DFT (r2SCAN) gives Hf4NiIr (space group No. 216) an atomic volume of 18.5 Å³/atom.
hybrid DFT (HSE06) predicts that AgAl3As2Se2 (space group No. 115) has an atomic volume of 23.9 Å³/atom.
r²SCAN+rVV10 predicts that BiSb2Te3 (space group No. 164) has an atomic volume of 33.3 Å³/atom.
r²SCAN+rVV10 gives NaCl-type neodymium monoantimonide an atomic volume of 32.3 Å³/atom. In experiments on it, the volume is 31.70 Å³/atom (diffraction).
hybrid DFT (HSE06) gives CuCdAlTe3 (space group No. 9) an atomic volume of 30.0 Å³/atom.
DFT (r2SCAN) gives Y4Mg3Sn (space group No. 166) an atomic volume of 26.9 Å³/atom.
DFT (r2SCAN) predicts that Li2CdAl (space group No. 51) has an atomic volume of 17.0 Å³/atom.
DFT (r2SCAN) gives Ti4Rh7Ge6 (space group Im-3m) an atomic volume of 14.9 Å³/atom.